First-principles data

LDA+SOC run on TaFe₂Ni [P4/mmm, no. 123], P = 2.5 GPa finished: density of states within about 0.2 eV of the Fermi level = 0.973 states/eV per atom, largest spin moment on one atom = 1.365 μB, largest orbital moment on one atom, in size = 0.046 μB
LAK run on Sc4InC2S [P-6m2] finished: volume = 17.6 Å³/atom
GGA-PBEsol run on Gd₃Ag₂Al [P4/mmm, no. 123] finished: net magnetic moment = 3.60 μB/atom
vdW-DF3-opt2 run on Cs₂Te₅ [C2/m, no. 12] finished: volume = 40.8 Å³/atom
BLYP+D3 run on CsKBr2 [R-3m], at 2 GPa finished: volume = 40.1 Å³/atom
r²SCAN run on Sr₃Li₂Mg₂P₄ [P3̄m1, no. 164] finished: volume = 22.7 Å³/atom
HISS run on Cu3AsS4 [P-43m], +2% uniaxial strain along [110] (remark: doubtful) finished: calculated band gap = 0.93 eV; vs experiment: unstrained Cu3AsS4 (Pmn21): band gap = 1.28 eV (powder, diffuse reflectance absorption edge)
GGA-PBEsol run on Rh₃Al [Pm3̄m, no. 221] finished: formation energy = -0.44 eV/atom
mBEEF run on SrCa₂As₂ [P3̄m1, no. 164], under biaxial strain of -2.4% in the (0001) plane finished: calculated band gap = 2.24 eV
GGA-PBEsol run on wolframite-type scandium orthotantalate [P2/c, no. 13] finished: volume = 11.5 Å³/atom
HSE run on CaRh₃SnGe [P6̄m2, no. 187] finished: shear modulus (Hill average) = 65.31 GPa, Young's modulus (Hill average) = 168.8 GPa, elastic constant C11 = 188.0 GPa, elastic constant C12 = 72.16 GPa, elastic constant C13 = 117.2 GPa, elastic constant C33 = 290.1 GPa
HSEsol run on CoBiSe [Pmn2₁, no. 31] finished: density of states within about 0.2 eV of the Fermi level = 0.106 states/eV per atom, shear modulus (Hill average) = 74.01 GPa, Young's modulus (Hill average) = 181.3 GPa, Poisson's ratio (Hill average) = 0.225, longitudinal speed of sound in a polycrystal = 4.537 km/s, transverse speed of sound in a polycrystal = 2.703 km/s
HSE run on WVGe₂Si₂ [Amm2, no. 38] finished: calculated band gap = 0.00 eV
r2SCAN+rVV10 run on Cr₃WSb₈ [P422, no. 89] finished: net magnetic moment = 0.79 μB/atom
MACE-MPA-0 (machine-learned potential) run on Ag₂ScBSe₄ [I4̄, no. 82] finished: lowest optical phonon at the zone centre (negative if imaginary) = 26.23 cm⁻¹
r2SCAN+rVV10 run on NbWSe₄ [P2/m, no. 10], fixed NbWS₄ cell (remark: without LO-TO splitting) finished: highest zone-center phonon frequency = 327 cm-1
r2SCAN+SOC run on ordered Hf₀.₅Zr₁.₅P [I4mm, no. 107] finished: density of states within about 0.2 eV of the Fermi level = 0.529 states/eV per atom
LDA run on AuAlS2 [R-3m] finished: calculated smallest direct gap = 1.914 eV
GGA-PBEsol run on Na₂LiInBr₄Cl₂ [P1, no. 1] finished: hole mass (harmonic mean over directions) = 3.327 m_e, shear modulus (Hill average) = 7.27 GPa, Young's modulus (Hill average) = 18.46 GPa, highest zone-centre vibration of the computed cell = 261.3 cm⁻¹, energy of mixing from Na2LiInBr6 and Na2LiInCl6 in the R3 structure = 0.161 meV/atom, Poisson's ratio (Hill average) = 0.270
WC run on CdSb₂ [I4₁22, no. 98] finished: density of states within about 0.2 eV of the Fermi level = 0.148 states/eV per atom
r²SCAN run on Ta3ZrW2 [P4/mmm], +2% uniaxial strain along [001] (remark: without LO-TO splitting) finished: highest zone-center phonon frequency = 186 cm-1
SevenNet-0 (machine-learned potential) run on LaIrCo2 [C2/m] (remark: without LO-TO splitting) finished: highest zone-center phonon frequency = 204 cm-1
GGA-PBEsol run on BaYO₂Cl [P4mm, no. 99] finished: long-wavelength refractive index (mean over directions) = 1.865, birefringence (extraordinary less ordinary index) = -0.097
HSE run on W₆PtAg [Pm3̄, no. 200] (remark: doubtful: it includes the strain energy of another functional's geometry) finished: formation energy = 0.37 eV/atom
GGA-PBEsol run on RbO₂Cl [Cmcm, no. 63], under biaxial strain of +1% in the (001) plane finished: volume = 20.2 Å³/atom
r²SCAN run on CsK₂AsO₄ [I4̄2m, no. 121] (remark: doubtful: two programs disagree under PBEsol) finished: shortest distance from As to its first shell of neighbours = 1.702 Å, longest distance from As to its first shell of neighbours = 1.702 Å
vdW-DF3-opt1 run on silver monochloride [P6₃/mmc, no. 194] (remark: without LO-TO splitting) finished: highest zone-center phonon frequency = 230 cm-1; vs experiment: AgCl (Fm-3m): highest zone-centre phonon = 105 cm⁻¹ (290 K, far-infrared reflection)
WC run on beta-Ti3Au [Pm-3n] finished: formation energy = -0.41 eV/atom
GGA-PBEsol run on RbNCO [R3m, no. 160] finished: static dielectric constant = 4.1
r²SCAN run on HfMoGe₄ [C2/m, no. 12] finished: volume = 16.4 Å³/atom
vdW-DF2 run on Mg2Cd3SSe4 [Imm2] finished: hole mass (harmonic mean over directions) = 0.747 m_e
WC run on YScCO [P6₃mc, no. 186] finished: calculated smallest direct gap = 1.244 eV